compound; symmetry; method; calculated band gap [eV]; experiment
Ca2IrRh3Sn4; No. 115; HSE06 hybrid DFT; 0.00; -
Pt2Cm2O7; Fd-3m; r2SCAN meta-GGA; 1.19; -
Fe9O24Ti7; No. 1; HSE06 hybrid DFT; 1.56; -
Co3HSi; No. 221; HSE06 hybrid DFT; 0.00; -
Hg2O7Os2 pyrochlore; -; HSE06 hybrid DFT; 0.80; -
zinc-blende MgSe; No. 216; GW (G₀W₀@r²SCAN); 4.63; band gap = 4.05 eV (zinc blende, 300 K)
CdCl4In2; No. 55; HSE06 hybrid DFT; 2.20; -
Ba2O7V2; No. 12; HSE06 hybrid DFT; 4.88; Ba2O7V2 (P-1): band gap = 3.09 eV (powder, UV-visible absorption edge)
OSeZr; No. 129; HSE06 hybrid DFT; 1.36; -
ClK5O; No. 15; r²SCAN+rVV10; 0.00; -
Au(O2)F4; P-1; HSE06 hybrid DFT; 1.21; -
SrMo6Te8; R-3; r²SCAN+rVV10; 0.00; -